Computed values

SrIr2O5 [P4_2/mnm, no. 136] was studied in r2SCAN+rVV10 (remark: the magnetic order is undecided), where its largest atomic magnetic moment equals 0.36 μB, its μ_0M_s equals 0.19 T, its magnitude of the spin polarization at the Fermi level equals 15 % and its magnetic energy difference ΔE = E_other − EFM (lowest-energy other order) equals 2 meV per magnetic atom.

Within r²SCAN, FeO2 [Pbcn] is found to have a largest atomic magnetic moment of 3.58 μB, a μ_0M_s of 0.00 T, a magnitude of the spin polarization at the Fermi level of 0.00 % and a magnetic energy difference ΔE = E_other − EFM (lowest-energy other order) of -188 meV per magnetic atom.

LiAl(CO3)2·10H2O [P-1] was studied in r2SCAN+rVV10, where its E_f equals -1.31 eV per atom.

CoSc2ZrO6 [Pna2_1, no. 33] was studied in r2SCAN+U, where its atomic volume equals 12.2 Å3/atom.

Within r2SCAN+U, Mg3Ti3O8 [C2/m, no. 12] is found to have a shear modulus of 73 GPa and a Young's modulus (Y) of 189 GPa.

Within r2SCAN0, Li3AlF6 [P-3c1] is found to have a calculated VBM–CBM gap of 12.18 eV.

the Mn5SiO12(310) surface [Cmmm, no. 65] was studied in r2SCAN+U, where its surface energy per unit area equals 1.46 J/m^2.

BiMoO3 [P2_1/c, no. 14] was studied in r2SCAN+rVV10, where its density equals 7.90 g/cc, its energy relative to competing phases equals 93 meV/atom, its cohesive energy (E_coh) equals 5.11 eV per atom and its DOS at the Fermi level equals 0.29 per eV per atom.

Within HSE06, ordered Ga0.75Al0.25N [Pmn2_1, no. 31] is found to have a calculated smallest direct band-gap energy Eg,dir of 3.82 eV, a density of 5.45 g/cc and an energy relative to competing phases of 2 meV/atom. In experiments on Ga0.75Al0.25N (alloy, P63mc), the band gap is 3.95 eV (film, 106 nm, 300 K, spectroscopic ellipsometry).

CsPbVSe4 [Pnma, no. 62] was studied in HSE06, where its calculated VBM–CBM gap equals 2.05 eV.

Within PBEsol, Ti4Cr2AlC5 [P6_3/mmc, no. 194] (remark: the magnetic order is undecided) is found to have a largest atomic magnetic moment of 0.64 μB, a μ_0M_s of 0.00 T, a magnitude of the spin polarization at the Fermi level of 0.00 % and a magnetic energy difference ΔE = E_other − EFM (lowest-energy other order) of -3 meV per magnetic atom.

Within r²SCAN, the NiTh4N4(001) surface [I4/mmm, no. 139] (spin-restricted) is found to have a surface energy per unit area of 1.19 J/m^2.

Hf3Co2Pd13Sn2 [C2/m, no. 12] was studied in PBEsol, where its shear modulus equals 77 GPa and its Young's modulus (Y) equals 203 GPa.

Within r²SCAN, InThMo2N5 [P3] is found to have an E_f of -0.73 eV per atom.

NiSnSb2S6 [C2/m] was studied in r2SCAN+rVV10, where its total magnetic moment per atom equals 0.00 μB per atom.

Within r2SCAN+rVV10, LaCuSiTe4 [P32] is found to have a total magnetic moment per atom of 0.00 μB per atom.

Within r2SCAN+U, LiCoBr2F [P-1, no. 2] is found to have a total magnetic moment per atom of 0.00 μB per atom.

Within r2SCAN+rVV10, Ge2Se5 [C2, no. 5] is found to have an E_f of -0.24 eV per atom.

Within r²SCAN, Fe3Ru4Ga [Im-3m] is found to have a bulk elastic modulus of 232 GPa.

the V3Mn4Ga(100) surface [Im-3m, no. 229] was studied in r²SCAN, where its surface energy per unit area equals 1.99 J/m^2.

AlO(NO3) [P63/m] was studied in r²SCAN, where its density equals 1.87 g/cc, its energy relative to competing phases equals 47 meV/atom and its cohesive energy (E_coh) equals 4.71 eV per atom.

Within r²SCAN, AlGe4 [P-1, no. 2] is found to have an E_f of 0.08 eV per atom.

La2Co3NiB4 [C222, no. 21] was studied in r²SCAN, where its shear modulus equals 86 GPa and its Young's modulus (Y) equals 216 GPa.

Ir2VO7 [P-1, no. 2] was studied in r2SCAN+rVV10, where its E_f equals -1.43 eV per atom.